KCd4P3 [R-3m], Zn substituting for Cd (3-fold site), 1 in 16 by DFT-r2SCAN → computed widest gap in the density of states around E_F 0.452 eV, computed energy gap between occupied and unoccupied states 0.452 eV
PbO [I4/m] by DD-r2SCANH → computed widest gap in the density of states around E_F 2.640 eV, computed energy gap between occupied and unoccupied states 2.640 eV [experimental value: PbO (phase not stated): band gap = 2.8 eV]
Ga1 In6 N7 [I-4m2] by DFT-HSE06 → computed widest gap in the density of states around E_F 0.717 eV, computed energy gap between occupied and unoccupied states 0.717 eV
Cu1 Ga1 Se4 Si1 [I-4] by DD-RSH-CAM → computed widest gap in the density of states around E_F 3.092 eV, computed energy gap between occupied and unoccupied states 3.092 eV
2H β-GaSe, niobium dopant on a gallium site, 1 in every 16 substituted by HSE06+D3(BJ) → computed widest gap in the density of states around E_F 1.394 eV, computed energy gap between occupied and unoccupied states 1.394 eV, net spin magnetisation per cell 2 μ_B, largest single-site spin moment (m_max) 1.387 μ_B [experimental value: undoped GaSe (P63/mmc): band gap = 2.0 eV]
PdTl2Br2Cl4 [I4/mmm], Zn substituting for Tl, 1 in 8 by DFT-HSE06 → computed widest gap in the density of states around E_F 1.149 eV, computed energy gap between occupied and unoccupied states 0.000 eV
Ni3Se4O10Cl2 [C2/m], Fe substituting for Ni (site 1 of 2), 16.7% Fe by DFT-r2SCAN (remark: not the ground state; doubtful) → computed widest gap in the density of states around E_F 1.475 eV
4H-SiC [P63mc], As substituting for Si (site 2 of 2), 1 in 16 by r2SCAN+rVV10 → computed widest gap in the density of states around E_F 2.393 eV, computed energy gap between occupied and unoccupied states 0.000 eV [experimental value: undoped SiC (4H, P63mc): band gap = 3.23 eV (indirect)]
O4 Pb3 [Pbam] by HSEsol → computed widest gap in the density of states around E_F 1.860 eV, computed energy gap between occupied and unoccupied states 1.860 eV [experimental value: O4 Pb3 (P42/mbc): band gap = 2.1 eV (powder, optical)]
Hf1 Pt1 S4 [P-3m1], neutral vacant sulfur site (next to 3 Hf), 24-atom supercell by rev-vdW-DF2 (remark: doubtful: the moment doesn't fit the electron count, so bands are partly filled on this k-mesh) → computed widest gap in the density of states around E_F 0.282 eV, computed energy gap between occupied and unoccupied states 0.000 eV
Cr1 F6 Mg1 [P312], neutral vacant fluorine site, 24-atom supercell by HSE12s (remark: doubtful) → computed widest gap in the density of states around E_F 1.868 eV
Cd2 S7 Zn5 [R3m], nitrogen dopant on a sulfur site (site 5 of 7), 1 in every 21 substituted by vdW-DF-C09 (remark: doubtful: the moment doesn't fit the electron count, so bands are partly filled on this k-mesh) → computed widest gap in the density of states around E_F 1.481 eV, computed energy gap between occupied and unoccupied states 0.000 eV
ordered W0.5Mo0.5S2 [Amm2] by HSE06+D3(BJ) → computed widest gap in the density of states around E_F 1.528 eV, computed energy gap between occupied and unoccupied states 1.528 eV [experimental value: W0.5Mo0.5S2 (alloy, P63/mmc): band gap = 1.4 eV (photoluminescence at ambient conditions)]
B1 F1 N2 Sr2 [Pnma] by DFT-HSE06 → computed widest gap in the density of states around E_F 3.764 eV, computed energy gap between occupied and unoccupied states 3.764 eV
Br2 Se2 Zr1 [C2/m] by evGW@r2SCAN → computed widest gap in the density of states around E_F 2.645 eV, computed energy gap between occupied and unoccupied states 2.645 eV
rhombohedral Sb2Te3 [R-3m], Lu substituting for Sb, 1 in 14 by r2SCANh → computed widest gap in the density of states around E_F 0.916 eV, computed energy gap between occupied and unoccupied states 0.916 eV [experimental value: undoped Sb2Te3 (tetradymite, R-3m): band gap = 0.3 eV (298 K)]
Zr2TiGeO8 [Cmm2], N substituting for O (site 1 of 4), 1 in 16 by DFT-HSE06 → computed widest gap in the density of states around E_F 2.968 eV, computed energy gap between occupied and unoccupied states 2.968 eV, net spin magnetisation per cell 1 μ_B, largest single-site spin moment (m_max) 0.602 μ_B
Br6 In1 Rb2 Sc1 [R-3], neutral vacant rubidium site, 30-atom supercell by DFT-HSE06 → computed widest gap in the density of states around E_F 2.319 eV, computed energy gap between occupied and unoccupied states 0.710 eV, net spin magnetisation per cell 1 μ_B, largest single-site spin moment (m_max) 0.370 μ_B
Ba1 Cu2 Te2 [Pnma] by GAM → computed widest gap in the density of states around E_F 0.740 eV, computed energy gap between occupied and unoccupied states 0.740 eV
C1 Ge5 Si6 [P1], neutral antisite carbon on the germanium sublattice (site 3 of 3), 36-atom supercell by r2SCAN+rVV10 (remark: doubtful: the cell isn't fully relaxed) → computed widest gap in the density of states around E_F 0.562 eV, computed energy gap between occupied and unoccupied states 0.562 eV
O7 Si2 Sr1 V1 [P21/m] by DFT-HSE06 → computed widest gap in the density of states around E_F 4.227 eV, computed energy gap between occupied and unoccupied states 4.227 eV, largest single-site spin moment (m_max) 0.791 μ_B
Cd5ZnSe2Te4 [P3m1], neutral Se vacancy (site 1 of 2), 48-atom cell by DD-RSH-CAM → computed widest gap in the density of states around E_F 1.488 eV, computed energy gap between occupied and unoccupied states 1.488 eV
N3 W1 Y1 [Pm], carbon dopant on a nitrogen site (site 2 of 3), 1 in every 21 substituted by DD-RSH-CAM → computed widest gap in the density of states around E_F 1.871 eV, computed energy gap between occupied and unoccupied states 1.871 eV, net spin magnetisation per cell 1 μ_B, largest single-site spin moment (m_max) 0.365 μ_B
Cs1 S1 Sn1 Te2 [P-1] by DFT-HSE06 → computed widest gap in the density of states around E_F 1.183 eV, computed energy gap between occupied and unoccupied states 1.183 eV
α-Cs2CdI4, neutral vacant iodine site (5-fold site), 28-atom supercell by DFT-HSE06 → computed widest gap in the density of states around E_F 2.675 eV, largest single-site spin moment (m_max) 0.214 μ_B
Mn2GeBr6 [C2/m], Cr substituting for Mn, 1 in 8 by r2SCAN+rVV10 → computed widest gap in the density of states around E_F 0.972 eV, computed energy gap between occupied and unoccupied states 0.972 eV
Zn8S5Se3 [Pmm2], Al substituting for Zn (site 4 of 5), 1 in 16 by DFT-HSE06 → computed widest gap in the density of states around E_F 2.316 eV, computed energy gap between occupied and unoccupied states 0.000 eV
HP3-SiS2, vanadium dopant on a silicon site, 1 in every 8 substituted by optB88-vdW (remark: doubtful) → computed widest gap in the density of states around E_F 0.877 eV
rhombohedral Bi2Se3 by HSE06+D3(BJ) → computed widest gap in the density of states around E_F 0.586 eV, computed energy gap between occupied and unoccupied states 0.586 eV [experimental value: band gap = 0.28 eV (tetradymite type)]
rhombohedral BiFeO3 [R3c] by DFT-HSE06 → computed widest gap in the density of states around E_F 3.455 eV, computed energy gap between occupied and unoccupied states 3.455 eV, largest single-site spin moment (m_max) 4.065 μ_B [experimental value: ordered moment = 3.8 μB (for Fe, approximate)]
trirutile ZnTa2O6, niobium dopant on a zinc site, 1 in every 4 substituted by r2SCANh (remark: doubtful: the moment doesn't fit the electron count, so bands are partly filled on this k-mesh) → computed widest gap in the density of states around E_F 2.700 eV, computed energy gap between occupied and unoccupied states 0.000 eV, net spin magnetisation per cell 2.75 μ_B, largest single-site spin moment (m_max) 1.243 μ_B [experimental value: undoped ZnTa2O6 (Pbcn): band gap = 4.36 eV]
GeSiN2O [Pc], S substituting for N (site 1 of 4), 1 in 16 by r2SCAN+D3(BJ)-ATM → computed widest gap in the density of states around E_F 2.043 eV, computed energy gap between occupied and unoccupied states 0.611 eV